HSE06+D3 gives MgAl2Se4 (space group R-3m) a computed least direct gap of 2.26 eV, a density of 4.08 g/cm³ and an energy above competing phases of 43 meV/atom.
r²SCAN gives perovskite-type rubidium tantalate a density-of-states mass of the holes of 7.683 mₑ and a holes' distance to the next band at their edge of 0.00 eV.
r²SCAN predicts that Rb4WO5 (space group Cm) has a density of 4.50 g/cm³, an energy above competing phases of 52 meV/atom and a cohesive energy of 4.54 eV/atom.
r²SCAN predicts that NbB12 (space group Fm-3m) has a volume of 7.6 Å³ per atom.
r2SCAN+rVV10 predicts that Rb4Ag3Sn14Sb6 (space group Pm-3) (no spin) has a computed band gap of 0.00 eV.
anisotropic Eliashberg theory in PBEsol, with spin-orbit coupling predicts that KHg2Tl2 (space group I4/mmm) has a superconducting temperature by anisotropic Eliashberg theory, with spin-orbit coupling of 3.5 K.
r²SCAN gives SrBi2Al2O7 (space group C2/m) an electronic permittivity of 4.88, a lowest optical vibration of 63 cm⁻¹ and a highest vibration at Γ, with the longitudinal shift of 791 cm⁻¹.
r²SCAN predicts that KTlSe (space group P213) has a formation energy of -0.84 eV per atom.
r²SCAN predicts that sodium vanadium trioxide (space group R-3) (remark: without LO-TO splitting) has a highest zone-center phonon frequency of 850 cm⁻¹.
r²SCAN predicts that V2CP MAX phase (space group P63/mmc) has a net magnetic moment of 0.00 μB per atom.
r²SCAN predicts that CaAlH (space group P4/nmm) has a formation energy of -0.30 eV per atom.
r2SCAN+U predicts that Tl2MnVI6 (space group R-3) has a density of 5.72 g/cm³ and an energy above competing phases of 76 meV/atom.
r²SCAN predicts that LiNiRuGe (space group Pnma) has an energy above competing phases of 6 meV/atom and a states at Fermi level of 0.36 per eV per atom.
an optimally tuned hybrid (PBE-based, with a spin-orbit correction) gives K2Na2Se3S3 (space group P1) a computed excess of the least direct gap over the band gap, by the optimally tuned hybrid of 0.12 eV.
r2SCAN, of the electrons alone, at long wavelengths gives NaBeBO3 (space group Cc) a birefringence of 0.060 and a refractive index of 1.489.
r2SCAN+U gives Li2PbMnF6 (space group R3) a volume of 11.8 Å³ per atom.
r²SCAN predicts that GaZr2GeTe2 (space group P-4m2) has a volume of 21.8 Å³ per atom.
PBEsol gives Zr2Nb2MoAl (space group Ama2) a volume of 18.5 Å³ per atom.
PBEsol gives Y2MgPd2 (space group P4/mbm) a formation energy of -0.76 eV per atom.
HSE06 gives stannite-type Cu2CdSiTe4 a computed least direct gap of 1.28 eV.
r2SCAN+rVV10 predicts that HfBr2Cl2 (space group P2/c) has a static dielectric constant of 5.5.
r2SCAN+D4 gives Hf2NbHS6 (space group R3m) a density of 5.46 g/cm³ and an energy above competing phases of 50 meV/atom.
a learned potential, harmonic, on a structure that the potential relaxed and DFT didn't predicts that trisodium orthovanadate (space group P21) has a lowest optical phonon at Γ (negative if imaginary) by a learned potential of 78 cm⁻¹, a highest phonon at Γ without the LO shift by a learned potential of 883 cm⁻¹, a lowest phonon among the waves that double the cell (negative if imaginary) by a learned potential of 42 cm⁻¹, a most imaginary phonon (negative, or 0 if there is none) by a learned potential of 0 cm⁻¹, a top of the phonon spectrum by a learned potential of 950 cm⁻¹ and a mean phonon frequency by a learned potential of 330 cm⁻¹.
r2SCAN+rVV10 predicts that Hg2GeSe4 (space group I-4) has an electron mass in the lightest direction of 0.10 mₑ, an electron mass in the heaviest direction of 0.12 mₑ, a density-of-states mass of the electrons of 0.10 mₑ, an electrons' distance to the next band at their edge of 1.61 eV, an electrons' least distance to the next band, among the states near their edge of 1.51 eV and a hole mass in the lightest direction of 0.67 mₑ.
r2SCAN+rVV10 predicts that LiBeN (space group P4/nmm) has a formation energy of -1.03 eV per atom.
r2SCAN+D4 gives AcAsTe (space group Pnma) a volume of 30.9 Å³ per atom.
r2SCAN, from the Fermi surface gives TiTa2Se6 (space group P-31m) a mean plasma frequency of 3.87 eV.
rev-vdW-DF2 gives Li2SrGeS4 (space group I-42m) a volume of 20.8 Å³ per atom. Experiment gives it a volume of 20.73 Å³/atom (293 K, diffraction).
r2SCAN+rVV10 predicts that RbKO (space group R-3m) has a volume of 23.1 Å³ per atom.
r²SCAN gives ordered Na1.75Li0.25O (space group P-43m) a net magnetic moment of 0.00 μB per atom.
r²SCAN gives TiNiPt2 (space group P4/mmm) a density of 14.83 g/cm³, an energy above competing phases of -17 meV/atom, a cohesive energy of 6.00 eV/atom and a states at Fermi level of 0.15 per eV per atom.
r²SCAN predicts that IrPd6Pt9P2 (space group C2/m) has a volume of 14.9 Å³ per atom.